Simulation summary

[MACE-MPA-0+D3(BJ) (machine-learned potential)] HfZrCl8 [P2] (remark: without LO-TO splitting): highest zone-center phonon frequency = 388 cm⁻¹
[DFT-PBEsol] InAs [P63mc], on the lattice of InSb (remark: without LO-TO splitting): highest zone-center phonon frequency = 161 cm⁻¹ [experiment: unstrained InAs (F-43m): highest zone-centre phonon 215 cm⁻¹ (polycrystal, far-infrared reflectivity)]
[DFT-PBE] Li2PbNAs [P4/mmm], +1% biaxial strain in the (001) plane (remark: without LO-TO splitting): highest zone-center phonon frequency = 483 cm⁻¹
[DFT-PBE] KYS2 [R-3m], at p = 2 GPa (remark: without LO-TO splitting): highest zone-center phonon frequency = 276 cm⁻¹
[r²SCAN+D4] Cd4SeS3 [P-43m] (remark: without LO-TO splitting): highest zone-center phonon frequency = 281 cm⁻¹
[DFT-PBEsol] TiRu3O8 [P2/m] (remark: without LO-TO splitting): highest zone-center phonon frequency = 743 cm⁻¹
[SevenNet-0 (machine-learned potential)] Pb2BiTaO6 [Amm2] (remark: without LO-TO splitting): highest zone-center phonon frequency = 778 cm⁻¹
[DFT-PBEsol] rocksalt ZrC [Fm-3m] (remark: without LO-TO splitting): highest zone-center phonon frequency = 444 cm⁻¹ [experiment: zone-centre TO phonon 13 THz (zone-centre optical mode, TO and LO not distinguished)]
[r²SCAN+D3(BJ)-ATM] cinnabar-type HgO, under uniaxial strain of -0.75% in the [1-100] direction (remark: without LO-TO splitting): highest zone-center phonon frequency = 595 cm⁻¹
[vdW-DF-cx] HgCd2S2Se [P3m1] (remark: without LO-TO splitting): highest zone-center phonon frequency = 284 cm⁻¹
[PET-MAD-S 1.6 (machine-learned potential)] InSi2SbO8 [I-4m2] (remark: without LO-TO splitting): highest zone-center phonon frequency = 1023 cm⁻¹
[PET-MAD-S 1.6 (machine-learned potential)] HgZnS2 [P3m1] (remark: without LO-TO splitting): highest zone-center phonon frequency = 323 cm⁻¹
[DFT-PBE] Ga2Al2P3As [Amm2], -2.4% uniaxial strain along [010] (remark: without LO-TO splitting): highest zone-center phonon frequency = 433 cm⁻¹
[PET-OMat-S (machine-learned potential)] NaAg2 [Fd-3m], at p = 2.5 GPa (remark: without LO-TO splitting): highest zone-center phonon frequency = 222 cm⁻¹
[r²SCAN+SOC] ScTe [Fm-3m], constrained to the ScSe lattice (remark: without LO-TO splitting): highest zone-center phonon frequency = 304 cm⁻¹
[DFT-PBE] GeBi2Te4 [I-4m2] (remark: without LO-TO splitting): highest zone-center phonon frequency = 97 cm⁻¹ [experiment: GeBi2Te4 (R-3m): highest zone-centre phonon 152 cm⁻¹ (single crystal, 300 K, Raman scattering)]
[DFT-PBE] Ni3Pd [Fm-3m], at 8 GPa (remark: without LO-TO splitting): highest zone-center phonon frequency = 247 cm⁻¹
[DFT-PBEsol] BeNi [Pm-3m] (remark: without LO-TO splitting): highest zone-center phonon frequency = 500 cm⁻¹
[DFT-PBEsol] MgZnSe2 [P63mc] (remark: without LO-TO splitting): highest zone-center phonon frequency = 328 cm⁻¹
[PET-MAD-S 1.6 (machine-learned potential)] TiCuAl4 [Cmme] (remark: without LO-TO splitting): highest zone-center phonon frequency = 367 cm⁻¹
[PBE+D3(BJ)] 3C-SiC, -1.5% [001] uniaxial strain, lateral dimensions fixed (remark: without LO-TO splitting): highest zone-center phonon frequency = 810 cm⁻¹ [experiment: unstrained SiC (3C (zinc blende), F-43m): highest zone-centre phonon 797.5 cm⁻¹ (292 K, FTIR reflectance)]
[DFT-PBE] PbCdCl4 [P4/mmm] (remark: without LO-TO splitting): highest zone-center phonon frequency = 221 cm⁻¹
[PET-OMat-S (machine-learned potential)] AgAl2NbCo8 [P3m1] (remark: without LO-TO splitting): highest zone-center phonon frequency = 369 cm⁻¹
[MACE-MPA-0 (machine-learned potential)] MgPbO3 [R3c] (remark: without LO-TO splitting): highest zone-center phonon frequency = 603 cm⁻¹
[MACE-MPA-0 (machine-learned potential)] Al4PAs2Sb [R3m] (remark: without LO-TO splitting): highest zone-center phonon frequency = 406 cm⁻¹
[DFT-PBEsol] HfPtSi [Pnma] (remark: without LO-TO splitting): highest zone-center phonon frequency = 394 cm⁻¹
[MACE-MPA-0 (machine-learned potential)] VS2, free-standing 2D crystal, constrained to the WS2 lattice (remark: without LO-TO splitting): highest zone-center phonon frequency = 372 cm⁻¹
[DFT (r2SCAN)] ZrTiO4 [C2/m], (010) biaxial strain, ε = +0.75% (remark: without LO-TO splitting): highest zone-center phonon frequency = 839 cm⁻¹ [experiment: unstrained ZrTiO4 (zirconium titanate, Zr/Ti disordered, Pbcn): highest zone-centre phonon 790 cm⁻¹ (powder, Raman spectroscopy)]
[revPBE] zincblende BP (remark: without LO-TO splitting): highest zone-center phonon frequency = 814 cm⁻¹ [experiment: highest zone-centre phonon 794 cm⁻¹ (zinc blende, 300 K, Raman scattering)]
[DFT-PBE] MgCd3Se4 [Amm2], on the lattice of MgCd3S4 (remark: without LO-TO splitting): highest zone-center phonon frequency = 333 cm⁻¹
[PBE+D3(BJ)] tetragonal rutile SnO2, +2% biaxial strain parallel to (001), zero out-of-plane strain (remark: without LO-TO splitting): highest zone-center phonon frequency = 662 cm⁻¹ [experiment: unstrained SnO2 (rutile, P42/mnm): highest zone-centre phonon 779.2 cm⁻¹ (powder, Raman)]
[DFT-PBE] rocksalt AlN (remark: without LO-TO splitting): highest zone-center phonon frequency = 449 cm⁻¹ [experiment: AlN (F-43m): highest zone-centre phonon 646 cm⁻¹ (film, infrared spectroscopic ellipsometry)]